Q: What does rVV10 give for ordered Sn$_{0.5}$Ge$_{0.5}$Se$_{0.5}$Te$_{0.5}$ [R3m] (remark: doubtful)?
A: The harmonic mean of the directional hole effective masses is 0.217 m₀.

Task: estimate the LDA (VWN) result for the Ta-Cu compound TaCu [P-6m2].
Answer: electronic density of states near the Fermi level (within about 0.2 eV) 0.647 states/eV per atom and ⟨v$_{F}$⟩ 4.808 10⁵ m/s

Q: What does SCAN give for ordered Ta$_{0.5}$Nb$_{0.5}$N [P4/mmm]?
A: The ⟨v$_{F}$⟩ is 9.056 10⁵ m/s.

Q: What does PW91 give for Pb$_{2}$SnTiO$_{6}$ (lead tin titanium oxide) [P4/mmm]?
A: The calculated E$_{g}$^dir is 1.859 eV.

Task: estimate the HSE06@PBE result for Y$_{3}$Si$_{6}$N$_{11}$ [P4bm] (at 4.5 GPa).
Answer: calculated E$_{g}$^dir 4.514 eV

Task: estimate the PBEsol+D3 result for GaBiO$_{4}$ (gallium bismuth oxide) [P3$_{1}$21].
Answer: calculated E$_{g}$^dir 1.044 eV

As measured, unstrained CsPbI3 (Pnma) has a volume of 44.39 Å³/atom (293 K, diffraction).
Task: estimate the DFT (PBEsol) result for CsPbI3 [P4/mbm] (-4.5% biaxial strain in the (001) plane).
Answer: V/N 43.7 Å³/atom

In the lab, BiSBr (Pnma) shows a highest zone-centre phonon of 287 cm⁻¹ (at room temperature, by Raman spectroscopy, on crystals).
Q: What does PBE+D3(BJ) give for demicheleite-(Br) (bismuth sulfobromide) [Pnma] (remark: without LO-TO splitting)?
A: The top zone-centre optical mode is 286 1/cm.

Task: estimate the PBE0 result for potassium tritelluride [Pnma] (under +3.6% shear between [010] and [001]).
Answer: calculated E$_{g}$^dir 2.266 eV

Q: What does BLYP give for ScAl$_{3}$C$_{3}$ (scandium aluminum carbide) [P6$_{3}$/mmc]?
A: The lowest ω$_{opt}$(Γ) (< 0 if imaginary) is 60.60 1/cm.

Q: What does DFT (PBE) give for the Co-Ag compound CoAg [P6$_{3}$/mmc] (spin polarisation off)?
A: The energy relative to the ferromagnetically initialized state is 382.3 meV per Co atom.

Task: estimate the DFT (PBE) result for monoclinic silver(II) oxide ((001) plane strained biaxially by +0.8%) (remark: without LO-TO splitting).
Answer: top zone-centre optical mode 521 1/cm